DFT results

At the r²SCAN-L level, Mg3Pt2Au in P4/mmm (-1.5% biaxial strain in the (110) plane) shows an average volume per atom of 16 Å^3/atom.
At the MACE-MPA-0 (machine-learned potential) level, tetragonal Nb$_{2}$Pd in I4/mcm, No. 140 (ε$_{biax}$ = -1.6% in the (001) plane) shows an average volume per atom of 17 Å^3/atom.
According to DFT (PBEsol), NiAs-type PtSn in P6$_{3}$/mmc, No. 194 (ε$_{biax}$ = +0.75% in the (0001) plane) has an average volume per atom of 20 Å^3/atom. When unstrained PtSn (P63/mmc) is measured, the volume is 19.78 Å³/atom (diffraction).
According to r2SCAN meta-GGA, hexagonal chromium diphosphide in P6$_{3}$/mmc, No. 194 has an average volume per atom of 14 Å^3/atom.
At the DFT (PBEsol) level, tetragonal Y$_{2}$AgPt$_{5}$P$_{2}$ in I4mm, No. 107 shows an average volume per atom of 17 Å^3/atom.
According to DFT (PBEsol), orthorhombic titanium disulfide in Pca2$_{1}$, No. 29 has an average volume per atom of 17 Å^3/atom. As measured, TiS2 (C2/m) has a volume of 39.12 Å³/atom (diffraction).
According to vdW-DF3-opt2, rhombohedral rubidium iodate in R3m, No. 160 has an average volume per atom of 18 Å^3/atom. In experiments on RbIO3 (Pm-3m), the volume is 18.47 Å³/atom (diffraction).
According to HISS, orthorhombic MnGa in Cmcm, No. 63 has an average volume per atom of 17 Å^3/atom.